First-principles data

formula  symmetry  system  functional  remark  result  measured
MgBi2O6  P42/mnm  Sb substituting for Bi, 25% Sb  GGA-PBEsol  doubtful  calculated widest gap near the Fermi level 0.860 eV  undoped MgBi2O6 (P42/mnm): band gap 1.8 eV (powder, optical band gap)
TiAgCuAl(110) slab  P4mm  4.0 Å film  TM  -  density of states within about 0.2 eV of the Fermi level 1.106 states/eV per atom  -
ZrCuSn  P31m  neutral Zr-on-Sn antisite (ZrSn) (6-fold site), 27-atom cell, from the pure elements  GGA-PBEsol  -  formation energy 1.8 eV  -
Nb5Ni  Cmmm  -  HSE  doubtful: it includes the strain energy of another functional's geometry  formation energy 0.0 eV per atom  -
Ti2TaMoCo12  Fmm2  -  PET-OMat-S (machine-learned potential)  -  bulk modulus 203 GPa  -
Ba2ZnSe3  Pnma  neutral Se-site vacancy (VSe) (site 3 of 3), 48-atom cell  HSE  -  calculated widest gap near the Fermi level 1.525 eV; calculated gap between filled and empty levels 1.525 eV  -
Sr5RhAg2  P-1  -  r²SCAN+SOC  -  density of states within about 0.4 eV of the Fermi level 0.599 states/eV per atom  -
Ba2TiSnO6  Fm-3m  substitutional Pb on the Ba site (PbBa), 1 in 8  SCAN  -  calculated widest gap near the Fermi level 3.368 eV; calculated gap between filled and empty levels 3.368 eV  -
Ti3Nb2VN6  Pmm2  substitutional Bi on the Nb site (Bi_Nb) (site 1 of 2), 1 in 8  r²SCAN+D3(BJ)-ATM  -  density of states within about 0.4 eV of the Fermi level 0.438 states/eV per atom  -
Ti3V  -  (110) slab, about 11 Å thick, with Zr for the outermost Ti  r²SCAN  -  work function 3.0 eV  -
CeIrGe3  I4mm  -  PBEsol+SOC  -  density of states within about 0.2 eV of the Fermi level 1.685 states/eV per atom; largest spin moment on one atom 0.391 μB; largest orbital moment on one atom, in size 0.488 μB  ordered moment 0.62 μB (for Ce, 1.5 K, powder neutron diffraction)
RbKAuSb  P21/m  neutral Rb-site vacancy (VRb), 32-atom cell, from the pure elements  MS-PBEl  doubtful: it includes the strain energy of another functional's geometry  formation energy 1.1 eV  -
YZnGa5  P4/mmm  neutral Y interstitial, 28-atom cell, from the pure elements  r²SCAN+D3(BJ)  -  formation energy -3.0 eV  -
In2AlPAs2(100) slab  I-4m2  4.2 Å film  r²SCAN  -  ionization potential 5.5 eV  -
InRhO3  Pnma  (100) surface, 10.8 Å film  r²SCAN  -  ionization potential 5.3 eV  -
Ni2GaO4  I41/amd  substitutional Pt on the Ni site (PtNi), 1 in 8  MS-PBEl  -  density of states within about 0.4 eV of the Fermi level 0.271 states/eV per atom; spin polarisation near the Fermi level 95.64 %; net spin moment of the cell 12 μB; largest spin moment on one atom 1.594 μB  -
LaSb (lanthanum antimonide)  P4/mmm  (110) facet, 14.6 Å film  r²SCAN  doubtful  density of states within about 0.2 eV of the Fermi level 0.396 states/eV per atom  -
Nb3CrAl2C2  P3m1  neutral C vacancy (next to 6 Nb), 32-atom cell, from the pure elements  HSE  doubtful: it includes the strain energy of another functional's geometry  formation energy 2.5 eV  -
TaNb3Mo  P-1  -  r²SCAN  -  lattice constant a 5.432 Å; lattice constant b 5.441 Å; lattice constant c 6.484 Å; density 10.54 g/cm³; mean distance to the nearest neighbour 2.774 Å; shortest distance between two atoms 2.768 Å  -
CaPtAl  Pnma  -  r²SCAN  -  density of states within about 0.4 eV of the Fermi level 0.481 states/eV per atom  -
IrWO5  Amm2  neutral O vacancy (next to 1 Ir and 1 W), 28-atom cell  HSEsol  -  density of states within about 0.4 eV of the Fermi level 0.194 states/eV per atom  -
Mg5Rh6Cu  Immm  -  GGA-PBEsol  -  volume 14 Å³ per atom  -
GaAl4BP6  P1  neutral P-site vacancy (VP) (site 4 of 6), 24-atom cell, from the pure elements  HSE  doubtful: it includes the strain energy of another functional's geometry  formation energy 3.9 eV  -
TaSi3C4  P3m1  N substituting for C (site 3 of 4), 1 in 16  TPSS  doubtful: it includes the strain energy of another functional's geometry  substitution energy -0.7 eV  -
V10Mo(001) slab  C2/m  5.6 Å film  HISS  -  work function 3.8 eV  -
Ca2YGa6  -  (10-10) film, about 13 Å thick ({11-20} on the underlying hexagonal axes)  GGA-PBEsol  -  density of states within about 0.2 eV of the Fermi level 0.535 states/eV per atom  -
Ta2MoN3  P-62m  neutral N vacancy, 36-atom cell, from the pure elements  GGA-PBEsol  -  formation energy 2.3 eV  -
Rb2LaOsO6(110) slab  Fm-3m  12.1 Å film  GGA-PBEsol  -  surface energy 0.8 J/m²  -
Ta2Pt9In  P4/mmm  Zr substituting for Ta, 1 in 4  PET-OMat-S (machine-learned potential)  -  substitution energy -1.6 eV  -
Pd7CuAs2  I4/mmm  -  r²SCAN  -  calculated band gap 0.0 eV  -
Rb4PtAs2  R-3m  -  r²SCAN+SOC  doubtful: it includes the strain energy of another functional's geometry  formation energy -0.5 eV per atom  -
Sr3Al2Hf3O12  R3  neutral Al vacancy (site 1 of 2), 40-atom cell  HSE  -  calculated widest gap near the Fermi level 3.282 eV; calculated gap between filled and empty levels 2.016 eV; net spin moment of the cell 3 μB; largest spin moment on one atom 0.786 μB  -